DFT results

According to r²SCAN+D3, tetragonal ScAg2 (I4/mmm, tetragonal) has an energy of formation of -0.30 eV/atom.
When CdO (Fm-3m) is measured, the static permittivity is 21.9. At the HSEsol level, rock-salt cadmium oxide shows a static permittivity of 17.1.
Experiment gives Fe2BP3O12 (P63/m) a volume of 11.49 Å³/atom (293 K, diffraction). At the HSEsol level, hexagonal Fe2BP3O12 (P63/m, hexagonal) shows a volume of 11.4 Å³/atom.
Experimentally, AlSb (F-43m) has a smallest direct gap of 2.22 eV (300 K, optical). At the GLLB-SC level, cubic aluminum antimonide (F-43m, cubic) (on the r2SCAN+rVV10 structure) shows a computed least direct gap of 2.68 eV.
Experiment gives BaCrO4 (Pnma) a formation enthalpy of -1446 kJ/mol. According to MS2, barite-type barium chromate has an energy of formation of -2.45 eV/atom.
According to r²SCAN0, monoclinic Gd(NO3)(OH)2 (P21, monoclinic) has a spin moment of Gd of 6.92 μB.
Experiment gives Mg2Ge (Fm-3m) a static permittivity of 21.7. According to DFT (r2SCAN), cubic magnesium germanide has a static permittivity of 19.6.
At the B3LYP level, α-MnS (Fm-3m) shows a computed least direct gap of 3.68 eV.
In experiments on ZnSnP2 (I-42d), the bulk modulus is 69.4 GPa (chalcopyrite, 298 K). At the AFQMC, under hydrostatic pressure level, chalcopyrite zinc tin phosphide (on the r2SCAN structure) (remark: in a supercell of 8 atoms, carried to the infinite crystal by the RPA) shows a bulk modulus of 76 GPa.
Experimentally, AsSeI (P21/c) has a volume of 30.09 Å³/atom (diffraction). At the MS2 level, monoclinic AsSeI (P21/c, monoclinic) shows a volume of 31.9 Å³/atom.
In experiments on RuAl (Pm-3m), the volume is 13.39 Å³/atom (diffraction). At the r²SCAN+D4 level, CsCl-type ruthenium aluminide shows a volume of 13.2 Å³/atom.
In the lab, Cu3SbSe4 (I-42m) shows a volume of 22.59 Å³/atom (diffraction). According to DFT-PBEsol, famatinite-type Cu3SbSe4 has a volume of 22.1 Å³/atom.
According to r²SCAN0, orthorhombic strontium azide (Fddd, orthorhombic) has a computed band gap of 6.03 eV.
At the vdW-DF2 level, rock-salt uranium monoxide shows a spin moment of U of 1.81 μB.
When CsBi3Se5 (Pnma) is measured, a = 22.74, b = 4.171, c = 12.472 Å (293 K, diffraction, on the paper's own axes). According to DFT (r2SCAN), CsBi3Se5 (Pnma) has a lattice constant a of 22.979 Å, a lattice constant b of 4.183 Å and a lattice constant c of 12.488 Å.
When Zr2InC (P63/mmc) is measured, the bulk modulus is 127 GPa (MAX phase). At the rev-vdW-DF2 level, Zr2InC MAX phase (P63/mmc) shows a bulk modulus of 124 GPa.
As measured, ZnF2 (P42/mnm) has a refractive index of 1.497 (rutile, single crystal). At the DFT (r2SCAN) level, rutile zinc fluoride (on the r2SCAN+D4 structure) (remark: of the electrons alone, at long wavelengths) shows a refractive index of 1.55 and a birefringence of 0.0317.
At the revTPSS level, D024 TiNi3 shows an isotropic shear modulus of 115 GPa, an isotropic Young's modulus of 295 GPa, an isotropic Poisson's ratio of 0.280, an elastic constant C11 of 388 GPa, an elastic constant C12 of 152 GPa and an elastic constant C13 of 126 GPa.
When AgCl (Fm-3m) is measured, the formation enthalpy is -127 kJ/mol (298.15 K). According to BLYP, rock-salt AgCl (Fm-3m) has an energy of formation of -0.52 eV/atom.
As measured, MgB2 (P6/mmm) has a cohesive energy of 323.3 kcal/mol (derived from formation enthalpy at 298 K). According to RPA, hexagonal magnesium diboride (on the r2SCAN structure) has a cohesive energy of 4.36 eV per atom.
Experiment gives CuInTe2 (I-42d) a volume of 29.33 Å³/atom (diffraction). At the RPBE level, CuInTe2 (I-42d) shows a volume of 32.6 Å³/atom.
In experiments on Tl4CdI6 (P4/mnc), the volume is 37.16 Å³/atom (293 K, diffraction). According to RPBE, tetragonal Tl4CdI6 (P4/mnc, tetragonal) (remark: it relaxed far from the starting structure) has a volume of 50.1 Å³/atom.
Experimentally, PtSi (Pnma) has a = 5.61, b = 3.6, c = 5.95 Å (powder, X-ray diffraction, on the paper's own axes). According to hybrid DFT (HSE06), orthorhombic platinum silicide (Pnma, orthorhombic) has a lattice constant a of 5.774 Å, a lattice constant b of 3.431 Å and a lattice constant c of 6.028 Å.
Experiment gives TaC (Fm-3m) a volume of 11.04 Å³/atom (diffraction). At the DFT (r2SCAN) level, rock-salt tantalum carbide shows a volume of 11.1 Å³/atom.
When Rb2TeI6 (P4/mnc) is measured, the optical gap is 1.43 eV (optical). According to HISS, Rb2TeI6 (Fm-3m) (on the r2SCAN+rVV10 structure) has a computed band gap of 1.81 eV.
Measurements on CuGaTe2 (I-42d) find a = 6.013, c = 11.92 Å (chalcopyrite). At the r²SCAN+D3 level, chalcopyrite CuGaTe2 (I-42d) shows a lattice constant a of 5.995 Å and a lattice constant c of 11.945 Å.
According to DFT (LDA), scheelite-type barium tungstate has an elastic constant C33 of 89.3 GPa, an elastic constant C44 of 28.5 GPa and an elastic constant C66 of 43.1 GPa.
In the lab, CuBr (F-43m) shows a formation enthalpy of -105 kJ/mol (single crystal, 298.15 K). According to HSEsol, γ-CuBr (F-43m) has an energy of formation of -0.49 eV/atom.
According to r²SCANh, orthorhombic Cr3B4 (Immm, orthorhombic) has a spin moment of Cr of 2.08 μB.
Experiment gives RbI (Fm-3m) an electronic permittivity of 2.6 (NaCl type, infrared reflectivity oscillator fit). At the r²SCANh level, rock-salt rubidium iodide shows an electronic permittivity of 2.61.
At the LC-ωPBE level, orthorhombic Ga2Sn2S5 (Pna21, orthorhombic) (on the r2SCAN structure) shows a computed least direct gap of 6.67 eV.
When Th7Rh3 (P63mc) is measured, the formation enthalpy is -757.3 kJ/mol (hexagonal, 298 K). At the rev-vdW-DF2 level, hexagonal Th7Rh3 (P63mc, hexagonal) shows an energy of formation of -0.57 eV/atom.